First-principles data

compound & space group & system & experiment & theory & result \\
\hline
monoclinic SiO2 (silica) & C2/c & ε_[001] = -0.8%, uniaxial & unstrained SiO2 (P42/mnm): optical gap 8.75 eV (single crystal, 290 K, optical absorption threshold) & PW91 & calculated lowest direct band-gap energy E_dir 5.776 eV \\
rhombohedral Y2Sc5N7 (yttrium scandium nitride) & R-3m & -0.75% biaxial strain parallel to (0001) & - & PBEsol & E_strained − E_unstrained 2.039 meV/atom; half-trace of the in-plane stress tensor (compression negative) -3.431 GPa \\